Within MACE-MPA-0 (machine-learned potential), hexagonal GaInAl2S6 in P-6m2 is found to have an E_form of -0.57 eV atom⁻¹.

MoTeC2Se2 in P2/m was studied in LDA, where its cell volume per atom equals 20.2 Å³/atom.

Within PET-OMAD-S (machine-learned potential), tetragonal Hf2SrBaO6 in P4/mmm (+1.5% biaxial strain in the (001) plane, other dimensions held) is found to have an elastic strain energy of 7.771 meV/atom and a direction-averaged in-plane stress σ_ip (positive for tension) of 5.708 GPa.

Within SevenNet-0 (machine-learned potential), tetragonal AlBiLa2O6 in P4/mmm is found to have a cell volume per atom of 14.4 Å³/atom.

rhombohedral ordered In0.5Al1.5O3 in R3 (+2.4% biaxial strain in the (0001) plane) was studied in PBEsol, where its cell volume per atom equals 9.8 Å³/atom.

Within PBEsol, monoclinic ordered In0.5Al0.5N in Cm (Cm order with 58% unlike pairs) is found to have an energy relative to the P3m1 ordering of -40.43 meV/atom.

Within PBEsol, triclinic titanium(IV) oxide in P1 is found to have a cell volume per atom of 24.7 Å³/atom. Measurements on TiO2 (P42/mnm) find a volume of 10.41 Å³/atom (diffraction).

Within WC, monoclinic Ge2CO6 in C2 (+1.5% shear strain between [010] and [100]) is found to have a m_h* (harmonic average over directions) of 3.711 m_0.

Within HSE06@PBE, monoclinic MoW3S2Se6 in Pm is found to have a calculated lowest direct bandgap of 1.586 eV.

cubic platinum monogermanide in F-43m was studied in revPBE, where its DOS near E_F (about ±0.2 eV) equals 0.447 states/eV per atom and its avg. Fermi velocity v_F equals 9.053 10⁵ m/s.

Within LDA, monoclinic ordered Sn0.25Ge0.75Te in Pm (+1% biaxial strain in the (001) plane) is found to have a DOS near E_F (about ±0.2 eV) of 0.028 states/eV per atom, an elastic strain energy of 1.286 meV/atom and a direction-averaged in-plane stress σ_ip (positive for tension) of 0.792 GPa.

calcite-type gallium orthoborate in R-3c (+3% biaxial strain in the (10-10) plane, other dimensions held) was studied in LDA (remark: doubtful), where its m_h* (harmonic average over directions) equals 1.678 m_0.

Within SCAN, trigonal TaSi3C4 in P3m1 (remark: doubtful: it includes the strain energy of another functional's geometry) is found to have an E_form of -0.18 eV atom⁻¹.

Within PBEsol, rhombohedral ordered Ga0.5Al0.5Sb in R3m is found to have a Voigt–Reuss–Hill shear modulus of 29.92 GPa, a VRH-averaged elastic modulus E of 75.50 GPa, a c11 of 97.82 GPa, a c12 of 32.86 GPa and a c13 of 27.50 GPa.

trigonal HgCdSTe in P3m1 was studied in PW91, where its E_form equals -0.36 eV atom⁻¹.

trigonal Zn3S2Te in P3m1 (-2% biaxial strain in the (0001) plane) was studied in PBEsol, where its calculated band gap equals 0.20 eV.